First-principles data

According to DFT-LDA, the neutral H interstitial in SiC (silicon carbide) in No. 156 (40-atom simulation cell) has a theoretical largest energy gap near the Fermi level of 1.477 eV and a theoretical ε(lowest unoccupied) − ε(highest occupied) of 0.000 eV. Measurements on undoped SiC (6H) find a band gap of 3.0 eV (indirect, approximate).
According to DFT (PBE), Cl at the O position (site 2 of 4) in MgZnW2O8 in No. 3 (substituted fraction x = 1/16) has a theoretical largest energy gap near the Fermi level of 3.011 eV and a theoretical ε(lowest unoccupied) − ε(highest occupied) of 0.000 eV.
At the DFT (PBEsol) level, Br at the S position in Mg2SSe in No. 166 (substituted fraction x = 1/8) shows a theoretical largest energy gap near the Fermi level of 1.810 eV and a theoretical ε(lowest unoccupied) − ε(highest occupied) of 0.000 eV.
According to HSE06 hybrid DFT, Sr2NiTeO6 in No. 87 (remark: not the ground state) has a theoretical largest energy gap near the Fermi level of 3.684 eV, a theoretical ε(lowest unoccupied) − ε(highest occupied) of 3.684 eV and a maximum spin magnetic moment on a single atom of 1.730 μ_B. When Sr2NiTeO6 (C2/m) is measured, the band gap is 3.71 eV (powder, 298 K, diffuse reflectance).
At the DFT-LDA level, LiBiCl2Br2 in No. 65 shows a theoretical largest energy gap near the Fermi level of 2.473 eV and a theoretical ε(lowest unoccupied) − ε(highest occupied) of 2.473 eV.
At the DFT (PBEsol) level, BeZnS2 in No. 156 (biaxially strained by -3% in the (0001) plane) shows a theoretical largest energy gap near the Fermi level of 2.779 eV and a theoretical ε(lowest unoccupied) − ε(highest occupied) of 2.779 eV.
At the HSEsol level, Li at the Mg position in geikielite (magnesium titanate) (substituted fraction x = 1/8) shows a theoretical largest energy gap near the Fermi level of 4.820 eV, a theoretical ε(lowest unoccupied) − ε(highest occupied) of 0.000 eV, a net spin magnetic moment per cell of 1 μ_B and a maximum spin magnetic moment on a single atom of 0.099 μ_B. In experiments on undoped MgTiO3 (geikielite, R-3), the band gap is 3.7 eV.
According to DFT-LDA, GeSi5N8 in Pm has a theoretical largest energy gap near the Fermi level of 3.968 eV and a theoretical ε(lowest unoccupied) − ε(highest occupied) of 3.968 eV.
According to r2SCAN+D3(BJ), Ge2SiN4 in No. 6 has a theoretical largest energy gap near the Fermi level of 3.448 eV and a theoretical ε(lowest unoccupied) − ε(highest occupied) of 3.448 eV.
At the GLLB-SC level, a neutral Cd-on-Zn antisite (site 2 of 4) in CdZn4Se5 in Cm (30-atom cell) shows a theoretical largest energy gap near the Fermi level of 1.839 eV and a theoretical ε(lowest unoccupied) − ε(highest occupied) of 1.839 eV. When Cd0.2Zn0.8Se (alloy, zincblende, F-43m) is measured, the band gap is 2.37 eV (film, 300 K, spectroscopic ellipsometry).
At the DFT (PBEsol) level, Ge at the P position (site 4 of 6) in InGaP2 in No. 6 (substituted fraction x = 1/12) shows a theoretical largest energy gap near the Fermi level of 0.215 eV and a theoretical ε(lowest unoccupied) − ε(highest occupied) of 0.000 eV. In experiments on undoped InGaP2 (phase not stated), the band gap is 1.8 eV.
According to r2SCAN+rVV10, Ge substituting for In in corundum-type In2O3 in R-3c (1 in 12) has a theoretical largest energy gap near the Fermi level of 1.441 eV and a theoretical ε(lowest unoccupied) − ε(highest occupied) of 0.000 eV. In the lab, undoped In2O3 (corundum (α), R-3c) shows an optical gap of 3.7 eV.
At the HSE06 hybrid DFT level, NaLiNb2O6 in R3 shows a theoretical largest energy gap near the Fermi level of 4.617 eV and a theoretical ε(lowest unoccupied) − ε(highest occupied) of 4.617 eV.
According to PBE+D3(BJ), N at the O position (site 3 of 3) in SiO2 (silica) in No. 46 (with 6.25% nitrogen) has a theoretical largest energy gap near the Fermi level of 4.959 eV and a theoretical ε(lowest unoccupied) − ε(highest occupied) of 0.765 eV. In the lab, undoped SiO2 (phase not stated) shows a band gap of 9.0 eV (300 K).
According to HSE06 hybrid DFT, a neutral Bi vacancy defect in a sheet of BiInBr6 (32-atom simulation cell, biaxially strained in-plane by +2.4%) (remark: doubtful) has a theoretical largest energy gap near the Fermi level of 2.176 eV.
According to r2SCAN meta-GGA, a neutral As interstitial in CdAs2 in I4122 (24-atom cell) has a theoretical largest energy gap near the Fermi level of 0.238 eV and a theoretical ε(lowest unoccupied) − ε(highest occupied) of 0.000 eV. In experiments on undoped CdAs2 (I4122), the band gap is 1.0 eV (298 K).